DFT results

| formula | space group | method | remark | theoretical bandgap [eV] | expt. |
|---|---|---|---|---|---|
| monoclinic copper vanadium oxide CuV$_{5}$O$_{12}$ | C2/m, #12 | r2SCAN+U | - | 0.3 | - |
| monoclinic InNaSi$_{2}$O$_{6}$ | C2/c, #15 | DD-r2SCANH with spin-orbit coupling | - | 7.7 | - |
| monoclinic silver cadmium gallium selenide AgCdGaSe$_{3}$ | Cm, #8 | r2SCAN+rVV10 | - | 0.3 | - |
| cubic bismuth rhodium telluride BiRhTe | P2$_{1}$3, #198 | HSE06 hybrid DFT | - | 0.4 | - |
| trigonal bismuth tin selenide Bi$_{2}$Sn$_{2}$Se$_{5}$ | P$\bar{3}$m1, #164 | HSE06 hybrid DFT | without spin-orbit coupling | 0.4 | - |
| Ba6AgO2 | C2/c | HSE06 hybrid DFT | - | 0.0 | - |
| triclinic lithium niobium oxide Li$_{6}$Nb$_{2}$O$_{7}$ | P$\bar{1}$, #2 | HSE06 hybrid DFT | - | 1.3 | - |
| tetragonal strontium sulfide SrS$_{2}$ | I4/mcm, #140 | HSE06 hybrid DFT | - | 2.3 | SrS2 (C2/c): band gap 2.47 eV (nanostructure, diffuse reflectance) |
| tetragonal Ga$_{2}$SiTe | I$\bar{4}$2d, #122 | G0W0 with spin-orbit coupling | - | 1.4 | - |
| monoclinic calcium platinum silicide CaPt$_{5}$Si$_{12}$ | C2/m, #12 | r2SCAN meta-GGA | - | 0.0 | - |
| monoclinic Hg$_{3}$SeS$_{2}$ | Cc, #9 | HSE06 hybrid DFT | - | 0.1 | - |
| α-Cr$_{2}$SrO$_{4}$ | - | r2SCAN meta-GGA | - | 2.8 | - |
| rock-salt PbTe | Fm$\bar{3}$m, #225 | HSE06 with spin-orbit coupling | - | 0.2 | band gap 0.3 eV (approximate) |
| rhombohedral NdBa$_{2}$SbO$_{6}$ | R$\bar{3}$, #148 | HSE06 hybrid DFT | 4f levels left out | 5.7 | - |
| trigonal ZnMgSeS | P3m1, #156 | HSE06 hybrid DFT | - | 3.0 | - |
| cubic Ge$_{7}$CF$_{32}$ | I$\bar{4}$3m, #217 | HSE06 hybrid DFT | - | 8.0 | - |